Computed values

* Sn2SiGeO8 in No. 71: DFT (PBEsol) hole effective mass (harmonic mean over directions) 1.504 m₀, Voigt–Reuss–Hill shear modulus 104.2 GPa, modulus of elasticity (Hill average) 266.4 GPa, frequency of the highest optical mode at Γ in the computed cell 773.8 1/cm
* Al4AsP3 in No. 6: PET-OMAD-S (machine-learned potential) longitudinal wave velocity of the polycrystalline aggregate 6.663 km/s, transverse sound velocity v_t of the polycrystalline aggregate 3.637 km/s, elastic-constant Debye temperature T_D 433.2 K
* Ba2Pd4BiAs3 in No. 107, Cu-for-Pd substitution (Cu_Pd), Cu doping level: 25%: r2SCAN meta-GGA unit-cell parameter a 6.143 angstrom, c-axis lattice parameter 12.44 angstrom, ⟨d_NN⟩ (dopant site, 4-fold coordination) 2.541 angstrom, per-atom volume change ΔV/V_0 -1.386 %
* ThCr2Si2-type ScCo2Si2, (100)-oriented surface, slab thickness = 3.7 Å: PET-OMat-S (machine-learned potential) γ_surf 2.05 J/m²
* RbBr in No. 221, (110)-oriented surface, slab thickness = 5.6 Å: HSE06@PBE computed energy gap 4.87 eV; vs measured: bulk RbBr (Fm-3m): band gap = 7.5 eV (at an uncertain temperature)
* SnGeO4 in No. 14, neutral O vacancy defect (Vac_O) (next to 1 Ge and 2 Sn), supercell size: 24 atoms: DFT (PBE) mean outward displacement of first-shell atoms from the defect site -0.035 angstrom
* WSeTe, neutral Se vacancy in a sheet, 36-atom cell: r2SCAN meta-GGA (remark: doubtful) CBM depth below vacuum 4.27 eV
* CsCl-type MgSc, (110)-oriented surface, slab thickness = 10.1 Å: RPBE E_vac − E_F 3.65 eV
* Sn4S5Se3 in No. 6, two-dimensional (2D) nanosheet, number of layers: 2: PBE+D3(BJ) energy of cleavage 0.34 J/m²
* ZrTa5Au2 in No. 115: EAM (force field) V/N 19.5 Å^3/atom
* zinc blende GaAs in No. 216, (110)-oriented surface, slab thickness = 22.0 Å: PBE+D3(BJ) computed smallest direct gap 0.741 eV; vs measured: bulk GaAs (F-43m): band gap = 1.42 eV (298 K, direct)
* B1 AlN, (110)-oriented surface, slab thickness = 8.6 Å: SCAN CBM depth below vacuum 3.38 eV; vs measured: AlN (phase not stated): electron affinity = 1.9 eV (clean surface, approximate)
* SnPb3F8 in Pm-3m: DFT (PBEsol) hole effective mass (harmonic mean over directions) 2.278 m₀, Voigt–Reuss–Hill shear modulus 23.56 GPa, modulus of elasticity (Hill average) 64.21 GPa, frequency of the highest optical mode at Γ in the computed cell 327.4 1/cm, VRH Poisson's ratio 0.363, longitudinal wave velocity of the polycrystalline aggregate 3.861 km/s
* Ga2Al3P4As in No. 160: DFT (PBEsol) formation energy per atom -0.48 eV/atom
* thortveitite-type Mg2As2O7, (110)-oriented surface, slab thickness = 15.3 Å: DFT (PBEsol) mean nearest-neighbour (NN) spacing 1.762 angstrom, film thickness (nucleus to nucleus) 14.64 angstrom, smallest interatomic separation 1.687 angstrom
* GaAlP2 in No. 156, (11-20)-oriented surface, slab thickness = 3.8 Å: DFT (PBEsol) CBM depth below vacuum 3.89 eV
* SrPd2Ge2 in No. 139, Au-for-Pd substitution (Au_Pd), 1/10 substitution: vdW-DF-cx density of states within about 0.4 eV of the Fermi energy 0.516 states/eV per atom
* Mg2Zn2S3Te in No. 38: DFT-LDA V/N 22.7 Å^3/atom
* HfWN2 in No. 187, neutral Hf on the W site (Hf_W), 36-atom simulation cell, with respect to the elemental phases: r2SCAN meta-GGA formation energy E_f -3.07 eV
* ScTaGaAl in Pmm2, (110) surface, 4.7 Å film: DFT (PBEsol) mean nearest-neighbour (NN) spacing 2.731 angstrom, film thickness (nucleus to nucleus) 2.687 angstrom, smallest interatomic separation 2.560 angstrom
* Si4Ge3C in No. 215: PET-OMat-S (machine-learned potential) bulk modulus B 91 GPa
* rutile GeO2 in No. 136, (001)-oriented surface, slab thickness = 7.3 Å: HSE06@PBE CBM depth below vacuum 6.49 eV
* HfSn3O8 in No. 12, F-for-O substitution (F_O) (site 3 of 3), 1/16 substitution: DFT-LDA substitution energy E_sub 0.84 eV
* In3Ga2As3Sb2 in No. 8, neutral As on the In site (As_In) (next to 1 As and 3 Sb), 30-atom simulation cell, with respect to the elemental phases: r2SCAN+D4 (remark: doubtful: it includes the strain energy of another functional's geometry) formation energy E_f 1.41 eV
* GeSi5 in No. 156, (11-20)-oriented surface, 3.9 Å thick hydrogen-passivated film: HSE06@PBE CBM depth below vacuum 2.63 eV
* CuO, film with its surfaces parallel to the (101) planes, ca. 8 Å thick: PBE+D4 E_vac − E_F 5.34 eV
* BaO2 in No. 71, (100) biaxial strain, ε_∥ = -1.6%: HSE06@PBE computed widest DOS gap near the Fermi level E_F 3.803 eV, computed gap between the highest occupied and lowest unoccupied levels 3.803 eV
* Hf2ZrSn3N8 in No. 12: PBEsol0 (remark: doubtful: it includes the strain energy of another functional's geometry) enthalpy of mixing ΔH_mix from the R-3m end members Hf3Sn3N8 and Zr3Sn3N8 0.612 meV per atom
* TaVC2 in No. 123: DFT (PBEsol) density of states within about 0.2 eV of the Fermi energy 0.503 states/eV per atom, average electron speed at the Fermi level 5.237 10⁵ m/s
* SnCuO2 in No. 99, two-dimensional (2D) nanosheet, number of layers: 2: PBE+D3(BJ) (remark: doubtful) E_vac − E_F 4.97 eV
* YSc4N5 in No. 166, neutral H in an interstitial position (H_i), 30-atom simulation cell, with respect to the elemental phases: DFT (PBEsol) (remark: doubtful) formation energy E_f 0.58 eV
* Bi2Se in No. 164: rev-vdW-DF2 unit-cell parameter a 4.217 angstrom, c-axis lattice parameter 24.24 angstrom